Compound	Space group	System	Functional	Result	lab value
Cs2Hg3S4	Ibam	-	r2SCAN+rVV10	cell volume per atom 29 A^3/atom	volume 29.19 Å³/atom (293 K, diffraction)
Ti7F27	P1	-	r2SCAN+U	ρ_calc 2.55 g/cm^3; energy relative to competing phases 22 meV per atom	-
Cd3Cs2GeAs4	C222, #21	-	r2SCAN+rVV10	cell volume per atom 29 A^3/atom	-
magnesium selenide	I-43m, #217	-	derived from G0W0@HSE06	G0W0 correction to the HSE06 band gap 1.29 eV	-
Th2N2Se	P-3m1	-	GW (G0W0@r2SCAN)	theoretical bandgap 2.5 eV	-
PdBe2S3	P4_2/mmc, #131	-	HSEsol	formation energy -1.0 eV per atom	-
ordered Hf0.5Zr0.5BeB	Pmmm, #47	-	r²SCAN	cell volume per atom 12 A^3/atom	-
LiNiO2	I41/a	-	r2SCAN+U	theoretical lowest direct bandgap 1.12 eV	LiNiO2 (R-3m): band gap 0.4 eV (powder)
ordered K0.5Na0.5MnO2	P2_1/m, #11	-	r2SCAN+rVV10	ρ_calc 4.07 g/cm^3; cohesive energy Ec 4.61 eV per atom	-
CdS2O7	P21/c	-	r2SCANh	formation energy -1.4 eV per atom	-
GaAuBa	P6_3/mmc, #194	-	r²SCAN	bulk modulus 47 GPa	-
Co2Ba3O6	I4/mmm, #139	double counting: following, kelvin: 600	PBEsol+DMFT at 600 K, paramagnetic	theoretical energy gap of the paramagnetic state from dynamical mean-field theory 2.1 eV; largest long-time local moment (z component, paramagnetic DMFT) 3.7 μB; maximum root-mean-square z component of the instantaneous local moment in DMFT 3.71 μB	-
trigonal potassium hexafluorogermanate	-	-	r²SCAN	ρ_calc 3.50 g/cm^3; cohesive energy Ec 4.21 eV per atom	density 3.32 g/cm³
Rb2Ti4O9	C2/m	-	r2SCAN+rVV10	cell volume per atom 14 A^3/atom	-
In2Ba3S5Cl2	I4/mmm, #139	-	r2SCAN+rVV10	ρ_calc 4.34 g/cm^3; energy relative to competing phases 144 meV per atom; cohesive energy Ec 4.31 eV per atom	-
SnTlNa3Se4	P-43m, #215	-	r²SCAN	formation energy -0.9 eV per atom	-
monoclinic copper germanium sulfide	Cc, #9	-	GGA-PBE	ρ_calc 4.34 g/cm^3; energy relative to competing phases 9 meV per atom; cohesive energy Ec 3.65 eV per atom	density 4.36 g/cm³
MoFe2Na2O5	P-1, #2	-	r2SCAN+U	cell volume per atom 11 A^3/atom	-
PdCoK2Cl6	P2_1/c, #14	-	r2SCAN+U+rVV10	ρ_calc 3.29 g/cm^3; energy relative to competing phases 25 meV per atom	-
Nb2LiN4	Pmm2, #25	-	r²SCAN	ρ_calc 4.43 g/cm^3; cohesive energy Ec 5.53 eV per atom; density of states at the Fermi energy 0.145 per eV per atom	-
USb2O6	C2/m, #12	-	r2SCAN+rVV10	net spin moment 0.0 μB/atom	-
Ni2La2LiN3	Immm, #71	-	r²SCAN	cell volume per atom 17 A^3/atom	-
Bi4Pt3Th3	I4mm, #107	-	r²SCAN	ρ_calc 13.15 g/cm^3; energy relative to competing phases 359 meV per atom; cohesive energy Ec 5.07 eV per atom; density of states at the Fermi energy 0.83 per eV per atom	-
ScHgRbF6	Pmmm, #47	-	HSE	theoretical bandgap 4.0 eV	-
Mn3CAs	P-4m2, #115	-	r²SCAN	formation energy -0.1 eV per atom	-
Au3RbCs2	P-3m1, #164	-	r²SCAN	ρ_calc 5.67 g/cm^3; energy relative to competing phases 66 meV per atom; cohesive energy Ec 2.35 eV per atom	-
calcium hexafluorosilicate	R-3, #148	-	HSE	theoretical bandgap 9.7 eV	-
VTiLa3N6	I4mm, #107	no spin	GGA-PBE	bulk modulus 149 GPa	-
AlCuLu	P-62m, #189	-	r²SCAN	theoretical bandgap 0.0 eV	-
HgSbO3	P-31m, #162	-	r2SCAN+rVV10	cell volume per atom 18 A^3/atom	-
MnCuB2O8	C2, #5	-	GGA-PBE	formation energy -1.4 eV per atom	-
rhenium trioxide	P4_2/mnm, #136	-	GGA-PBE	formation energy -1.5 eV per atom	ReO3 (Pm-3m): formation enthalpy -605 kJ/mol